DFT results

UB4 (P4/mbm)
functional: r2SCAN+rVV10
volume: 10.0 Å³/atom
experimental value: volume = 9.96 Å³/atom (diffraction)

Tl2Te3O7 (P-1)
functional: r²SCAN
net moment: 0.00 μB/atom

Ba<sub>3</sub>SiS<sub>5</sub> (Pnma)
functional: HSE
computed least direct gap: 3.82 eV
computed band gap with spin-orbit coupling: 3.79 eV

KP (P2<sub>1</sub>2<sub>1</sub>2<sub>1</sub>)
functional: r²SCAN
density: 2.08 g/cm³
energy above competing phases: -7 meV/atom
cohesive energy: 2.67 eV/atom

La<sub>2</sub>MgNbO<sub>6</sub> (P2<sub>1</sub>/c), chlorine at an interstitial site
functional: r²SCAN
remark: with one O atom pushed out of its site
volume that one added Cl atom takes up: 20.9 Å³

InSb2Se3 (C2/m), neutral Sb vacancy, Sb-rich
functional: r2SCAN+rVV10
defect formation energy: 0.22 eV

CuAu-ordered InGaSb<sub>2</sub>, palladium dopant on an indium site
functional: r2SCAN+rVV10, against HSE06's band edges
defect's acceptor level, above the valence-band top: 0.25 eV
defect's deepest level, from the nearer band edge: 0.15 eV

Cu<sub>4</sub>SiP<sub>8</sub> (I4<sub>1</sub>/a)
functional: r2SCAN+rVV10
net moment: 0.00 μB/atom